Computed values

| formula | space group | case | experiment | theory | remark | result |
|---|---|---|---|---|---|---|
| IrNiSi2 | Pmn21 | +0.75% [100]/[001] shear strain | - | r2SCAN meta-GGA | - | DOS within ~0.2 eV of E_F 0.156 states/eV per atom; strain-induced change in total energy 0.288 meV/atom; shear stress 0.926 GPa |
| Ga3AlN2P2 | Cmm2 | under biaxial strain of +1.2% in the (001) plane | - | MACE-MPA-0 (machine-learned potential) | - | strain-induced change in total energy 1.498 meV/atom; average in-plane stress (tensile positive) 1.265 GPa |
| Zn3S2Te | I-4m2 | - | - | PET-OMAD-S (machine-learned potential) | - | min. optical phonon freq. at Γ (imag. as negative) 57.87 cm^-1 |
| PtPdNi2Si4 | Pm | under biaxial strain of +2.4% in the (010) plane | - | DFT (PBEsol) | - | cell volume per atom 13.4 Å^3/atom |
| Cu4TiS4 | I-42m | under biaxial strain of -3% in the (001) plane | - | DFT (PBEsol) | - | cell volume per atom 16.2 Å^3/atom |
| BeS | Fm-3m | - | BeS (F-43m): formation enthalpy -234 kJ/mol (298 K) | PET-OMAD-S+D3(BJ) (machine-learned potential) | - | ΔE_f -0.73 eV/atom |
| ZrTa2C3 | P-3m1 | +1.6% uniaxial strain along [0001] | - | DFT (PBEsol) | - | cell volume per atom 11.6 Å^3/atom |
| Rb2SiF6 | Fm-3m | +0.5% uniaxial strain along [111] | - | DFT (PBEsol) | - | cell volume per atom 16.5 Å^3/atom |
| cubic SrHfO3 | Pm-3m | - | - | DFT (PBEsol) | - | cell volume per atom 13.7 Å^3/atom |
| Cs2Pt3S2Se2 | Fmm2 | under biaxial strain of +2% in the (001) plane | - | PET-OMAD-S+D3(BJ) (machine-learned potential) | - | strain-induced change in total energy 5.487 meV/atom; average in-plane stress (tensile positive) 1.764 GPa |
| L12 Au3Cu | - | - | - | DFT-LDA | - | average v_F 8.191 10⁵ m/s |
| Mn3PtO | P-4m2 | +0.8% uniaxial strain along [110] | - | DFT (PBEsol) | - | cell volume per atom 11.9 Å^3/atom |
| LuScTa2O8 | P2 | under biaxial strain of -2.25% in the (001) plane | - | MACE-MPA-0+D3(BJ) (machine-learned potential) | - | strain-induced change in total energy 10.90 meV/atom; average in-plane stress (tensile positive) -6.629 GPa |
| C3Si | P-4m2 | - | - | DFT-LDA | - | cell volume per atom 7.9 Å^3/atom |
| RuCo3Si8 | R-3m | - | - | SevenNet-0 (machine-learned potential) | - | cell volume per atom 13.4 Å^3/atom |
| ordered Ge1.5Sn1.5N4 | P-6 | pressure: 10 GPa | - | DFT (PBE) | - | cell volume per atom 13.4 Å^3/atom |
| HfTaO4 | P21/c | - | - | DFT (PBEsol) | - | mean bond length between the Ta site and its 6 nearest neighbours 2.032 Å |
| LaLuO3 | P3m1 | +6.75% shear strain between [0001] and [1-100] | - | CHGNet 0.3.0 (machine-learned potential) | - | strain-induced change in total energy 9.889 meV/atom; shear stress 2.726 GPa |
| Cd5S3SeTe | Imm2 | - | - | DFT-LDA | - | ΔE_f -0.56 eV/atom |
| LuTaO4 | P-4m2 | pressure: 4 GPa | - | DFT (PBE) | - | calculated band gap E_g 2.06 eV |
| Cs6FeCoO5 | Cm | - | - | PBE+U | - | ΔE_f -1.40 eV/atom |
| BaPbOS | R3m | - | - | DFT (PBE) | doubtful: the cell is unstable against strain in DFT | bulk modulus B_0 48 GPa |
| In2CS | P3m1 | - | - | DFT-LDA | doubtful | Hill shear modulus 33.01 GPa; Young's modulus E in the Hill approximation 87.16 GPa; elastic modulus C11 145.0 GPa; elastic modulus C12 66.71 GPa; elastic modulus C13 37.29 GPa; elastic modulus C33 154.6 GPa |
| Ti | Fm-3m | - | Ti (P63/mmc): volume 17.64 Å³/atom (diffraction) | EAM (force field) | - | cell volume per atom 17.9 Å^3/atom |
| Sr3AsBi | Pm-3m | at 3 GPa | - | r2SCAN meta-GGA | - | unit-cell parameter a 5.693 Å; density ρ 4.920 g/cm³; mean nearest-neighbour distance 3.082 Å; minimum distance from Sr to its nearest neighbors 2.847 Å; maximum first-shell Sr–neighbour separation r_max 2.847 Å; volume change -7.900 % |
| PtNiGe | P3m1 | - | - | PET-OMat-S (machine-learned potential) | - | min. optical phonon freq. at Γ (imag. as negative) 71.09 cm^-1 |
| Ba4AlGa3Si4H4 | P3m1 | - | - | HSE06 hybrid DFT | - | calculated band gap E_g 0.92 eV |
| ordered Ga0.5Al1.5S3 | R3 | under biaxial strain of +1.6% in the (0001) plane | - | DFT (PBE) | - | calculated lowest direct band-gap energy E_dir 1.969 eV |
| cuprite Cu2O | - | under biaxial strain of +1.2% in the (111) plane | unstrained Cu2O (Pn-3m): volume 12.97 Å³/atom (diffraction) | rigid-ion Morse (force field) | - | cell volume per atom 13.1 Å^3/atom |
| La2FeAlO6 | R-3 | under biaxial strain of +1.5% in the (0001) plane | - | SevenNet-l3i5 (machine-learned potential) | - | cell volume per atom 12.0 Å^3/atom |
| WCu | R-3m | - | - | DFT (PBEsol) | - | ΔE_f 0.41 eV/atom |
| MoAsBr | P-6m2 | on the lattice of MoPBr | - | rVV10 | - | calculated band gap E_g 0.00 eV |